DFT results

aluminum chloride AlCl3 (No. 167)
functional: PET-OMat-S+D3(BJ) (machine-learned potential)
elastic constant C44: 42.56 GPa

ruthenium iron carbide RuFe3C4 (No. 146)
functional: PET-OMat-S (machine-learned potential)
elastic constant C44: 100.8 GPa
Poisson's ratio (Hill average): 0.259
longitudinal speed of sound in a polycrystal: 6.936 km/s
transverse speed of sound in a polycrystal: 3.956 km/s
elastic Debye temperature: 632.4 K

NiAs-type MoN (P63/mmc)
functional: PET-OMat-S (machine-learned potential)
elastic constant C44: 133.4 GPa
Poisson's ratio (Hill average): 0.319
longitudinal speed of sound in a polycrystal: 7.445 km/s
transverse speed of sound in a polycrystal: 3.841 km/s
elastic Debye temperature: 592.8 K

wurtzite ZnO (No. 186)
functional: PET-MAD-S 1.6 (machine-learned potential)
elastic constant C44: 37.76 GPa
expt.: C44 = 42 GPa (wurtzite)

La2NiGeO6 (No. 123)
functional: PET-OMat-S (machine-learned potential)
elastic constant C44: 59.74 GPa

indium gallium aluminum arsenide In2Ga3AlAs6 (No. 156)
functional: SevenNet-0 (machine-learned potential)
elastic constant C44: 15.96 GPa
Poisson's ratio (Hill average): 0.320
Vickers hardness (empirical estimate): 3.116 GPa
longitudinal speed of sound in a polycrystal: 3.975 km/s
transverse speed of sound in a polycrystal: 2.045 km/s
elastic Debye temperature: 231.1 K

ordered Mg0.5Zn0.5Se (No. 156)
functional: MACE-MPA-0+D3(BJ) (machine-learned potential)
elastic constant C44: 14.66 GPa

indium gallium selenide InGaSe3 (No. 155), lattice parameters set to InGaS3 values
functional: MACE-MPA-0 (machine-learned potential)
elastic constant C44: 7.97 GPa
Poisson's ratio (Hill average): 0.451
longitudinal speed of sound in a polycrystal: 4.727 km/s
transverse speed of sound in a polycrystal: 1.415 km/s
elastic Debye temperature: 174.9 K

Ta-Ti-Al compound TaTiAl10 (No. 149)
functional: PET-OMat-S (machine-learned potential)
elastic constant C44: 78.86 GPa

BaPbF2I2 (No. 166)
functional: RPBE
elastic constant C44: -0.61 GPa

beta-Sn3N4 (No. 176)
functional: GGA-PBE
remark: doubtful
elastic constant C44: 33.27 GPa
Poisson's ratio (Hill average): 0.353
Vickers hardness (empirical estimate): 5.255 GPa
longitudinal speed of sound in a polycrystal: 5.183 km/s
transverse speed of sound in a polycrystal: 2.471 km/s
elastic Debye temperature: 320.9 K
expt.: Sn3N4 (Fd-3m): Vickers hardness = 11 GPa (load 1 N)

ordered Sn0.125Si0.875C (No. 156)
functional: MACE-MPA-0+D3(BJ) (machine-learned potential)
elastic constant C44: 115.3 GPa
Poisson's ratio (Hill average): 0.227
Vickers hardness (empirical estimate): 21.51 GPa
longitudinal speed of sound in a polycrystal: 10.20 km/s
transverse speed of sound in a polycrystal: 6.059 km/s
elastic Debye temperature: 898.1 K